Simulation summary

[r2SCAN+rVV10] Hg₂SeS (I-42d, #122): volume per atom = 27.3 Å^3/atom
[PBEsol] Ir₃S₈ (R-3, #148): volume per atom = 16.2 Å^3/atom
[r2SCAN] Ho₁₁Ni₄Al₉ (Cmmm, #65): volume per atom = 20.9 Å^3/atom
[rev-vdW-DF2] Mg₂In₂Se₅ (P-3m1, #164): volume per atom = 26.0 Å^3/atom
[r2SCANh] BaSn₃O₄ (P-62c, #190): volume per atom = 19.4 Å^3/atom
[r2SCAN] langasite-type La₃Zn₃Ge₂SbO₁₄: volume per atom = 13.7 Å^3/atom [lab value: La3Zn3Ge2SbO14 (C2): volume = 13.53 Å³/atom (diffraction)]
[r2SCAN] Mg₂SnSiN₄ (I-42m, #121): volume per atom = 12.1 Å^3/atom
[r2SCAN] 9R-BaRuO₃: volume per atom = 13.8 Å^3/atom [lab value: volume = 13.78 Å³/atom (diffraction)]
[r2SCAN] Mg₂Zr₅O₁₂ (P-1, #2): volume per atom = 11.7 Å^3/atom
[r2SCAN] Ca₃In₂O₆ (Pmc2₁, #26): volume per atom = 13.3 Å^3/atom
[r2SCAN] CoRu₄Si (P4/mmm, #123): volume per atom = 12.9 Å^3/atom
[r2SCAN] Ga2SiTe (I-42d): volume per atom = 25.8 Å^3/atom
[r2SCAN] Sc₂O (P-3m1, #164): volume per atom = 15.4 Å^3/atom
[r2SCAN] Sr₃ZnO (Pm-3m, #221): volume per atom = 27.5 Å^3/atom
[r2SCAN+rVV10] low quartz (SiO₂): volume per atom = 12.3 Å^3/atom [lab value: volume = 12.55 Å³/atom (diffraction)]
[r2SCAN] Tm4Os7Ge6 (Im-3m): volume per atom = 16.6 Å^3/atom